Computed values

cubic B6La in No. 221, -1.5% uniaxial strain along [001]; SCAN; mean atomic volume: 10.0 Å^3/atom; vs experiment: unstrained B6La (Pm-3m): volume = 10.26 Å³/atom (diffraction)
InHF2 in P4/mmm, -2.4% biaxial strain in the (001) plane, other dimensions held; HSE06@PBE; computed direct gap Eg,dir: 4.167 eV
trigonal Co7MgO8 in No. 156, +1.5% uniaxial strain along [0001], other dimensions held; MACE-MPA-0 (machine-learned potential) (remark: not the ground state); strain-induced change in total energy: 1.799 meV/atom; uniaxial stress σ (positive in tension): 3.098 GPa
beta′-ZnAg in Pm-3m; CHGNet 0.3.0 (machine-learned potential); mean atomic volume: 16.1 Å^3/atom; vs experiment: volume = 15.72 Å³/atom (diffraction)
VSe2, sheet; r²SCAN+rVV10; D(E) averaged from about 0.2 eV below to about 0.2 eV above EF: 0.374 states/eV per atom; spin polarization near the Fermi level: 8.61 %; maximum local spin moment: 1.048 Bohr magnetons
SrRuO3 in I4/mcm, +1% biaxial strain in the (110) plane; MACE-MPA-0 (machine-learned potential); strain-induced change in total energy: 1.964 meV/atom; ⟨σ∥⟩ (tension positive): 2.482 GPa
tetragonal O6Sn2TiZr in No. 99; HSE06 hybrid DFT; computed band gap: 2.13 eV
WMoCSi in Pmm2; DFT (PBE); longest Mo–neighbour distance in the first coordination sphere: 2.497 Å
tetragonal NbO6Pb2Sc in No. 123, on the lattice of Ba2ScNbO6; DFT (PBEsol); nearest-neighbor distance averaged over all atoms: 2.159 Å; average nearest-neighbor distance at the 12-coordinate Pb site: 2.912 Å
HfZrTi2O8 in Pmmm, +2% biaxial strain in the (001) plane; DFT (PBE); longest O–neighbour distance in the first coordination sphere: 2.173 Å; εzz (z normal to the (001) plane): -0.750 %
WSeTe in P-6m2; DFT-LDA (remark: doubtful); orientationally averaged electronic relative permittivity εr,∞: 15.20; isotropically averaged refractive index n(λ → ∞): 3.899
cubic CaMg in No. 221; MEAM (force field); mean atomic volume: 30.4 Å^3/atom